LiCo3Fe3Ge4 (R3m, #160), under biaxial strain of +1% in the (11-20) plane, other dimensions fixed / PET-OMat-S (machine-learned potential) / E(ε) − E(0) 2.528 meV per atom / average in-plane stress (tensile positive) 3.114 GPa
Al2NP (R3m, #160), biaxial ε∥ = -1.5%, (0001) plane / DFT-PBEsol / V/N 14.6 A^3/atom
SiGe (I-4m2, #119) / DFT-PBE / V/N 17.3 A^3/atom
Mg2Cd2Se3Te (Cm, #8), biaxial ε∥ = +2.4%, (001) plane / PET-OMat-S (machine-learned potential) / E(ε) − E(0) 5.834 meV per atom / average in-plane stress (tensile positive) 1.278 GPa
Ge3Si7 (R3m, #160) / RPBE / CBM effective mass 0.28 m_e
LaYHf2O7 (Imma) / SevenNet-l3i5 (machine-learned potential) / heat of formation -3.58 eV atom⁻¹
Pb4Ge3Sn (P3m1) / DFT-PBE / average DOS within approximately ±0.2 eV of the Fermi level 0.279 states/eV per atom
GaAl3As4 (Amm2), -2.4% biaxial strain in the (100) plane / DFT-PBEsol / largest As–ligand distance in the first coordination shell 2.449 Å / relative change in the (100) interplanar spacing 1.639 %
BTaC2 (P63mc, #186) / optB88-vdW (remark: doubtful: it includes the strain energy of another functional's geometry) / heat of formation 0.44 eV atom⁻¹
In2Ga2AlAs5 (R3m), R3m order with 14% unlike pairs / DFT-PBEsol / V/N 24.9 A^3/atom
In2Ga6Te3Se5 (P3m1, #156), pressure: 1 GPa / r²SCAN+D3(BJ) / dilatation ΔV/V -3.325 %
elpasolite Cs2LiYCl6 (Fm-3m), -2.4% uniaxial strain along [001] / DFT-PBE / V/N 29.8 A^3/atom; vs experiment: unstrained Cs2LiYCl6 (Fm-3m): volume 28.82 Å³/atom (diffraction)
ZrSiO4 (zirconium orthosilicate) (Imm2, #44), applied [100]–[001] shear of +2.4% / DFT-PBE / CBM effective mass 0.68 m_e
rocksalt sodium bromide, under biaxial strain of -3.6% in the (001) plane, other dimensions fixed / DFT-PBEsol / ⟨dNN⟩ 2.860 Å / minimum first-shell distance around Na 2.860 Å / largest Na–ligand distance in the first coordination shell 2.967 Å
LuPt5 (P6/mmm, #191) / PET-OMat-S (machine-learned potential) / heat of formation -0.65 eV atom⁻¹
NaCl-type tin monoarsenide, applied [110]–[001] shear of +1.2% / DFT-PBEsol (remark: doubtful) / average DOS within approximately ±0.2 eV of the Fermi level 0.332 states/eV per atom
L12 Fe3Pt (Pm-3m) / DFT-PBE (remark: without LO-TO splitting) / highest Γ-point phonon frequency 272 cm⁻¹
Si5C3Ge2 (R3m, #160), biaxial ε∥ = -1%, (0001) plane / DFT-PBEsol / average DOS within approximately ±0.2 eV of the Fermi level 0.241 states/eV per atom
Cu3NbSe2S2 (Cmm2, #35), biaxial ε∥ = -1%, (001) plane / DFT (r2SCAN) / CBM effective mass 1.12 m_e
NbMnIrNi (Pmm2) / DFT-PBEsol / average DOS within approximately ±0.4 eV of the Fermi level 0.955 states/eV per atom / largest atomic spin magnetic moment 2.660 μ_B
Cs2BiSbTe4 (C2/m, #12) / PET-MAD-S 1.6 (machine-learned potential) / GH 12.59 GPa / aggregate Young's modulus Y (VRH) 32.29 GPa / Poisson's ratio νH in the Hill approximation 0.282 / longitudinal acoustic velocity (polycrystalline average) 2.712 km/s / vt (polycrystal) 1.495 km/s / ΘD (elastic) 144.1 K
WMoTe4, two-dimensional crystal / DFT-PBE (remark: doubtful: it includes the strain energy of another functional's geometry) / heat of formation -0.16 eV atom⁻¹
ScMn3ZnO8 (P63mc, #186) / PBE+U / heat of formation -2.26 eV atom⁻¹
La2HfN2Te2 (P-6m2, #187) / DFT-PBE / heat of formation -1.00 eV atom⁻¹